Within GW (G0W0@r²SCAN), sillimanite (Al2SiO5) (Pnma) is found to have a theoretical widest band gap in the vicinity of the Fermi level of 8.143 eV and a theoretical electronic gap between occupied and empty levels of 8.143 eV. Experiment gives Al2SiO5 (Pnma) a band gap of 9.1 eV (single crystal, XPS valence edge plus core-level electron energy loss onset).

Within PET-OMat-S (machine-learned potential), neutral B at an interstitial site in RuIr$_{3}$ (Pm$\bar{3}$m, No. 221) (supercell of 32 atoms, under ruthenium-rich conditions) is found to have an E$_{f}$ of 0.63 eV.

Within HSE06@PBE, a neutral Zn antisite on the Ba site in double perovskite Ba$_{2}$ZnWO$_{6}$ (30 atoms/cell) is found to have a theoretical widest band gap in the vicinity of the Fermi level of 4.289 eV and a theoretical electronic gap between occupied and empty levels of 4.289 eV.

Within hybrid DFT (HSE06), a (010)-oriented surface of Sr$_{2}$MgPt$_{2}$Sn$_{3}$ (Cm, No. 8) (film thickness 4.4 Å) is found to have an electronic density of states near the Fermi level (within about 0.2 eV) of 0.447 states/eV per atom.

Within DFT (r2SCAN), a neutral Cl vacancy in Rb2AgBr3Cl (Amm2) (28-atom cell) is found to have an electronic density of states near the Fermi level (within about 0.4 eV) of 0.323 states/eV per atom.

K$_{3}$Na$_{3}$Cd$_{3}$Sn$_{2}$PbS$_{12}$ (C2, No. 5) was studied in TASK, where its harmonic mean of the directional hole effective masses equals 1.309 m_e and its optical transition energy (median) equals 7.343 eV.

A (001)-oriented surface of alpha-Rb$_{2}$Te (film thickness 10.9 Å) was studied in WC, where its ionization potential equals 2.82 eV. Measurements on Rb2Te (phase not stated) find an ionisation energy of 3.7 eV (photoemission threshold).

A (101)-oriented surface of Zr$_{5}$AgIn$_{4}$ (P4/mmm, No. 123) (film thickness 9.2 Å) was studied in rev-vdW-DF2, where its theoretical E$_{g}$ equals 0.00 eV.

Within DFT (r2SCAN), Ta3Ir2PdGaAlIn (Pm) is found to have a ρ of 14.20 g cm⁻³, an average nearest-neighbor distance ⟨d$_{NN}$⟩ of 2.661 Å, a lattice parameter along the a axis of 7.556 Å, a lattice parameter b of 2.928 Å, a unit-cell parameter c of 7.586 Å and a β angle of the conventional unit cell of 119.8 °.

Within r²SCAN+SOC, HfTiGe (I4/mmm) is found to have an electronic density of states near the Fermi level (within about 0.2 eV) of 0.839 states/eV per atom.

Within hybrid DFT (HSE06), Mg$_{3}$Y$_{2}$ (P4/mmm, No. 123) is found to have an electronic density of states near the Fermi level (within about 0.4 eV) of 0.648 states/eV per atom.

Si at the Ga position (9-fold site) in Gd$_{4}$PdGa$_{12}$ (Im$\bar{3}$m, No. 229) (1 out of 24) was studied in DFT (PBEsol), where its lattice parameter along the a axis equals 8.531 Å, its ⟨d⟩ from the doped site to its 9 NNs equals 2.813 Å and its relative change in volume per atom equals -0.238 %.